Computed values

formula; space group; case; functional; remark; bulk modulus B [GPa]; experimental value
CdAg2GeSSe3; P1; -; PET-OMAD-S (machine-learned potential); -; 55; -
AuGdMg2; I4/mmm; -; HSEsol; -; 67; -
Sc3PtAu2; P4/mmm; on the lattice of Sc3PtNi2; PBEsol; -; 227; -
Ga3Rh2Mg2; C2/m; -; SevenNet-l3i5 (machine-learned potential); doubtful: it relaxed to a cell whose proportions differ from the given one's by over 8%; 93; -
Bi2MgO6; P-31m; -; MACE-MPA-0 (machine-learned potential); -; 100; -
CoMoZr4; I422; -; PET-OMat-S (machine-learned potential); -; 108; -
uranium; Cmcm; -; PBEsol; -; 171; bulk modulus = 111.4 GPa (orthorhombic, single crystal, 298 K, Reuss value from single-crystal elastic constants)
CaAsP2; P-1; -; PBEsol; doubtful: it relaxed to a cell whose proportions differ from the given one's by over 8%; 55; -
Nb2MoGe2; P4/mbm; -; PBEsol; -; 202; -
ZrCaN2; R-3m; -; vdW-DF3-opt2; -; 172; -
NiAl5; P-3m1; -; r2SCAN; -; 107; -
Pb2Mn; I4/mcm; -; LDA; not the ground state; 63; -
MgSrSb; I4/mmm; -; PET-MAD-S 1.6 (machine-learned potential); -; 38; -
NiUSr2O6; Fm-3m; -; r2SCAN; doubtful; 135; -
PdLaAs; I4_1md; -; MACE-MPA-0 (machine-learned potential); -; 85; -
Ge2SnS3; P-3m1; -; BEEF-vdW; -; 55; -
Sn2Li2Se3; C2/m; -; PBEsol; -; 25; -
RuGe2; Cmce; -; PET-OMat-S (machine-learned potential); -; 133; -
SrLa2SnO6; R-3; -; SG4; -; 93; -
VNi2AgS4; P-42m; -; MACE-MPA-0 (machine-learned potential); -; 28; -
AlB2-type manganese diboride; -; -; MACE-MPA-0 (machine-learned potential); "not the ground state; doubtful: it relaxed to a cell whose proportions differ from the given one's by over 8%"; 247; bulk modulus = 169.9 GPa (powder, X-ray diffraction in a diamond anvil cell)
Cu2Sc4AsPSe4; C222; -; PET-OMAD-S (machine-learned potential); -; 66; -
ZnBeO2; I-42d; -; BEEF-vdW; -; 161; -
Ir2Ni2GeSi; P4mm; -; r2SCAN; -; 244; -
Pd2Nb2GeSi; Pmc2_1; -; PET-OMat-S (machine-learned potential); -; 182; -
Al5Ir; P4/mmm; -; r2SCAN; -; 120; -
Zn2AgMgS4; Ama2; -; PBEsol; -; 69; -
hcp Kr; P63/mmc; at 1.5 GPa; BEEF-vdW; -; 11; Kr (solid, Fm-3m) at ambient pressure: bulk modulus = 3.45 GPa (0 K)
elpasolite cesium sodium scandium chloride; -; using the Cs2NaTbCl6 cell parameters; PBEsol; -; 14; -
GaBa4; I4/m; -; PBEsol; -; 12; -
Cu4Ni3Ru; Cmm2; -; r2SCAN; -; 190; -
lutetium hafnate; C2/m; -; MACE-MPA-0 (machine-learned potential); -; 122; -